{"compound": "ordered In0.5Al0.5Bi", "space_group": "P-4m2, No. 115", "system": "+2.4% (001) biaxial strain, out-of-plane dimension fixed", "method": "rSCAN", "strain energy [meV atom⁻¹]": 10.37, "half-trace of the in-plane stress tensor (compression negative) [GPa]": 1.865}
{"compound": "fcc Ir", "method": "DFT (LDA)", "D(E) averaged from about 0.2 eV below to about 0.2 eV above EF [states/eV per atom]": 0.902, "average Fermi velocity [10⁵ m/s]": 7.995}
{"compound": "polarite (BiPd)", "method": "DFT-PBE", "longest Pd bond length in the first coordination shell [Å]": 3.323}
{"compound": "ZrSn2S5Se", "system": "sheet, on the lattice of Sn2GeS5Se", "method": "DFT-PBE", "average nearest-neighbor distance ⟨dNN⟩ [Å]": 2.533, "vertical distance between the top and bottom atoms [Å]": 3.160, "average of the 6 shortest interatomic distances from the Zr site [Å]": 2.613}
{"compound": "N2NbZr", "space_group": "P-6m2, No. 187", "system": "uniaxial [11-20] strain of +4.5%", "method": "DFT (LDA)", "volume [Å^3/atom]": 11.1}
{"compound": "CoFe2Ni2Pt3", "space_group": "Pmm2, No. 25", "system": "biaxial ε∥ = +0.5%, (001) plane", "method": "DFT-PBEsol", "highest spin moment of any atom [μ_B]": 3.007, "half-trace of the in-plane stress tensor (compression negative) [GPa]": 1.671}
{"compound": "hcp Sc", "space_group": "P63/mmc, No. 194", "system": "at a pressure of 3 GPa", "measured": "Sc (P63/mmc) at ambient pressure: volume = 24.81 Å³/atom (diffraction)", "method": "DFT-PBEsol", "volume [Å^3/atom]": 22.5}
{"compound": "La8Te", "space_group": "P-62m", "system": "+4.5% biaxial strain in the (11-20) plane", "method": "rev-vdW-DF2", "D(E) averaged from about 0.2 eV below to about 0.2 eV above EF [states/eV per atom]": 1.385}